First-principles data

Q: What does PET-OMAD-S (machine-learned potential) give for ordered Ta0.25Nb0.75P [C2, no. 5]?
A: The mean atomic volume is 16 Å3/atom.

Experiment gives TiCu (P4/nmm) at ambient pressure a volume of 14.22 Å³/atom (diffraction).
Q: What does DFT-PBEsol give for γ-TiCu (under an applied pressure of 6 GPa)?
A: The mean atomic volume is 13 Å3/atom.

Task: estimate the DFT-PBEsol result for Ca1 O6 Sn1 Ti2 [Fm-3m, no. 225].
Answer: mean atomic volume 12 Å3/atom

As measured, Si3N4 (P63/m) at ambient pressure has a volume of 10.39 Å³/atom (150 K, diffraction).
Q: What does WC give for willemite-II trisilicon tetranitride (under an applied pressure of 12 GPa)?
A: The mean atomic volume is 9 Å3/atom.

Q: What does DFT-PBE give for Al2 Cu3 Rh3 [R-3m, no. 166]?
A: The mean atomic volume is 14 Å3/atom.

Q: What does DFT (LDA) give for ordered Sn0.5Ge0.5Te [Cm, no. 8] (under biaxial strain of -0.5% in the (100) plane)?
A: The mean atomic volume is 28 Å3/atom.

Experimentally, NaNO3 (R-3c) at ambient pressure has a volume of 12.50 Å³/atom (diffraction).
Task: estimate the PET-MAD-S 1.6 (machine-learned potential) result for soda niter (NaNO3) (under an applied pressure of 6 GPa).
Answer: mean atomic volume 11 Å3/atom

Q: What does DFT-PBE give for Al1 As1 In2 Sb2 [Pm, no. 6] (under biaxial strain of +0.5% in the (010) plane)?
A: The mean atomic volume is 32 Å3/atom.

In experiments on InAs (F-43m), the volume is 27.79 Å³/atom (diffraction).
Q: What does GFN1-xTB (tight binding) give for indium(III) arsenide [P63/mmc, no. 194] (remark: doubtful: it relaxed to a cell whose proportions differ from the given one's by over 8%)?
A: The mean atomic volume is 19 Å3/atom.

Q: What does MACE-MPA-0 (machine-learned potential) give for Ga1 La1 Ni4 [P-6m2, no. 187]?
A: The mean atomic volume is 15 Å3/atom.

Task: estimate the DFT-PBE result for K1 N2 O8 Sb1 [R-3, no. 148].
Answer: mean atomic volume 12 Å3/atom

Task: estimate the PBE+D4 result for As2 Ga5 In2 Sb5 [Cm, no. 8].
Answer: mean atomic volume 29 Å3/atom

Task: estimate the DFT-PBE result for ordered Cd0.25Zn0.75S0.5Se0.5 [P3m1, no. 156] (under biaxial strain of -2.4% in the (0001) plane).
Answer: mean atomic volume 23 Å3/atom

Task: estimate the DFT-PBE result for Br2 P2 Pt1 V2 [C2/m, no. 12] (+2% uniaxial strain parallel to [100]).
Answer: mean atomic volume 19 Å3/atom

When Hg2SnSe4 (I-4) is measured, the volume is 27.55 Å³/atom (diffraction).
Task: estimate the DFT (LDA) result for Hg2SnSe4 [I-4].
Answer: mean atomic volume 27 Å3/atom

Task: estimate the DFT (LDA) result for AgYS2 [R-3m].
Answer: mean atomic volume 20 Å3/atom

Q: What does DFT-PBE give for ordered Sn0.125Si0.875C [Cm, no. 8] (-1.5% uniaxial strain parallel to [001])?
A: The mean atomic volume is 11 Å3/atom.

Task: estimate the EAM (force field) result for WMo3 [R-3m] (+1.2% uniaxial strain along [1-100]).
Answer: mean atomic volume 16 Å3/atom

In experiments on unstrained GaN (P63mc), the volume is 11.52 Å³/atom (diffraction).
Q: What does Tersoff (force field) give for wurtzite GaN [P63mc] (+3% biaxial strain in the (0001) plane)?
A: The mean atomic volume is 12 Å3/atom.

Task: estimate the DFT-PBEsol result for Pt3PdSi4 [Pmc21].
Answer: mean atomic volume 15 Å3/atom

Task: estimate the MACE-MPA-0 (machine-learned potential) result for TaNb2MoCo8 [R3m] (+1% biaxial strain in the (0001) plane).
Answer: mean atomic volume 13 Å3/atom

Task: estimate the PBE+D3(BJ) result for ordered In0.75Ga0.25Se [P3m1, no. 156] (under biaxial strain of +1% in the (11-20) plane).
Answer: mean atomic volume 29 Å3/atom

Experiment gives CuO (C2/c) a volume of 10.13 Å³/atom (diffraction).
Task: estimate the vdW-DF-cx result for copper(II) oxide [P42/mmc, no. 131].
Answer: mean atomic volume 11 Å3/atom

Q: What does rev-vdW-DF2 give for Pd1 Se4 Zr1 [P2/m, no. 10]?
A: The mean atomic volume is 23 Å3/atom.